{"formula": "ScInAlN3", "sg": "P3m1", "xc": "PBE0+D3(BJ)", "theoretical energy gap [eV]": 3.6}
{"formula": "Au2Al", "case": "(110)-cut slab, thickness of about 9 Å, with substitution of the outermost Al by Zn", "xc": "DFT-PBEsol", "theoretical energy gap [eV]": 0.0}
{"formula": "HfZrGa", "sg": "Ima2", "xc": "DFT-r2SCAN", "theoretical energy gap [eV]": 0.0}
{"formula": "3R-TaS2", "sg": "R3m", "case": "free-standing 2D crystal, layer count 1", "xc": "MS2", "theoretical energy gap [eV]": 0.0}
{"formula": "Mo2Te3S", "sg": "Cm", "case": "free-standing 2D crystal, layer count 1", "xc": "HSE06@PBE", "theoretical energy gap [eV]": 1.6}
{"formula": "Si3CGe2", "sg": "I-4m2", "case": "(100) surface, 3.6 Å film", "xc": "DFT-PBEsol", "remark": "doubtful: the gap is so narrow that the bands may be crossed or inverted", "theoretical energy gap [eV]": 0.1}
{"formula": "CdZn4S5", "sg": "R3m", "xc": "RPBE", "theoretical energy gap [eV]": 1.8, "experimental value": "CdZn4S5 (alloy, F-43m): band gap = 3.25 eV (film, 190 nm, optical absorption)"}
{"formula": "orthorhombic BaPbO3", "xc": "DFT-PBEsol", "theoretical energy gap [eV]": 0.3}